Simulation summary

Formula & Symmetry & Case & Method & Remark & Result & lab value \\
\hline
lanthanum tin germanide (La$_5$SnGe$_2$) & Fmmm, orthorhombic & neutral missing La atom ($\mathrm{V_{La}}$) (8-fold site), 32-atom cell, from the pure elements & r2SCAN & - & formation energy 1.6 eV & - \\
La1 Rb1 S2(11$\bar{2}$0) slab & No. 166 & 4.3 Å thick & WC & - & electron affinity 1.3 eV & - \\
Ta2WVS8 & P3m1 & - & N12 & - & density of electronic states g(E) within roughly 0.4 eV on either side of the Fermi level 0.465 states/eV per atom; spin polarization P close to the Fermi level -9.27 %; maximum local spin moment 0.791 μ_B & - \\
intermetallic TaIr$_5$(100) & Cmmm, orthorhombic & 3.9 Å film & HSE06 & - & density of electronic states g(E) within roughly 0.2 eV on either side of the Fermi level 0.873 states/eV per atom & - \\
BaAgBiS3 & P21/m & - & GW (G0W0@r²SCAN) & - & calculated minimum direct band gap 1.881 eV & - \\
Cd4 S6 Se1 Zn3 & C2, monoclinic & middle pair & r2SCAN & - & defect–defect interaction energy (negative if attractive) 0.005 eV & - \\
cesium copper cadmium selenide (CsCuCdSe$_2$) & Cmme, orthorhombic & Bi on the Se site ($\mathrm{Bi_{Se}}$), 1 in 12 & MS0 & - & calculated largest energy gap near the Fermi level 1.433 eV; calculated highest occupied to lowest unoccupied eigenvalue gap 0.000 eV & - \\
intermetallic Ti$_3$Ta$_2$NbRu$_6$ & P4mm, tetragonal & neutral Nb-on-Ti antisite ($\mathrm{Nb_{Ti}}$) (site 1 of 3), 24-atom cell & TM & - & density of electronic states g(E) within roughly 0.4 eV on either side of the Fermi level 1.103 states/eV per atom & - \\
intermetallic TiPd$_4$(110) & I4/m, tetragonal & 13.1 Å film & vdW-DF-cx & - & calculated energy gap 0.0 eV & - \\
magnesium metasilicate ilmenite & - & Ga on the Si site ($\mathrm{Ga_{Si}}$), 1 in 8 & PET-OMat-S (machine-learned potential) & - & substitution energy 3.8 eV & - \\
As1 Cd2 Ge2 P3 & C2, monoclinic & - & PBEsol & - & volume per atom 23 Å³ per atom & - \\
CsO4Br & I41/amd & - & r²SCAN+D3(BJ) & - & volume per atom 20 Å³ per atom & volume 20.42 Å³/atom (diffraction) \\
intermetallic Zr$_2$In$_9$ & P-3, trigonal & neutral missing In atom ($\mathrm{V_{In}}$) (11-fold site), 33-atom cell, In-rich & r2SCAN & doubtful & formation energy 0.3 eV & - \\
InAlN2 & Pna21 & (010) surface, 6.6 Å film & AM05 & doubtful: it includes the strain energy of another functional's geometry & surface energy 1.9 J/m2 & - \\
copper vanadium oxide (CuVO$_3$) & Im-3, cubic & - & PBEsol & - & calculated energy gap 0.0 eV & - \\
intermetallic Mo$_3$Pt$_5$ & Cmmm, orthorhombic & - & HSE06 & - & density of electronic states g(E) within roughly 0.4 eV on either side of the Fermi level 0.783 states/eV per atom & - \\
Ge1 Ir2 Si1 Ti2 & P-6m2, hexagonal & - & PBEsol & - & density of electronic states g(E) within roughly 0.4 eV on either side of the Fermi level 0.653 states/eV per atom; Voigt–Reuss–Hill shear modulus 89.92 GPa; Hill-averaged Young's modulus 237.3 GPa; elastic stiffness constant C$_{11}$ 405.5 GPa; elastic stiffness constant C$_{12}$ 243.2 GPa; elastic stiffness constant C$_{13}$ 84.29 GPa & - \\
ordered Hf$_{0.25}$Zr$_{0.75}$Bi & Pmmn, orthorhombic & neutral Zr-on-Hf antisite ($\mathrm{Zr_{Hf}}$), 32-atom cell & BEEF-vdW & - & density of electronic states g(E) within roughly 0.4 eV on either side of the Fermi level 0.611 states/eV per atom & - \\
Ba3SrNb2O9 & P-3m1 & Y substituting for Ba (12-fold site), 1 in 9 & BEEF-vdW & doubtful: it includes the strain energy of another functional's geometry & substitution energy 1.5 eV & - \\
magnesium zinc gallium oxide (MgZnGa$_4$O$_8$) & R3m, rhombohedral & neutral Zn-on-Mg antisite ($\mathrm{Zn_{Mg}}$), 56-atom cell, from the pure elements & HSE06 & doubtful: it includes the strain energy of another functional's geometry & formation energy 2.9 eV & - \\
CsClF2 & Pnnm & - & PBEsol & - & formation energy per atom -1.8 eV/atom & - \\
scandium chromium aluminum oxide (ScCr$_2$AlO$_6$) & R3, rhombohedral & - & MGGAC & - & calculated largest energy gap near the Fermi level 3.025 eV; calculated highest occupied to lowest unoccupied eigenvalue gap 3.025 eV & - \\
hafnium niobium vanadium carbide (HfNb$_2$VC$_4$) & I4/mmm, tetragonal & - & PBEsol & - & formation energy per atom -0.6 eV/atom & - \\
hafnium iron germanide (HfFeGe) & I4/mmm, tetragonal & (100) facet, 5.6 Å film & PBEsol & - & nearest-neighbor distance averaged over all atoms 2.521 Å; extent of the slab's atomic coordinates along the surface normal 3.940 Å; shortest interatomic distance 2.435 Å & - \\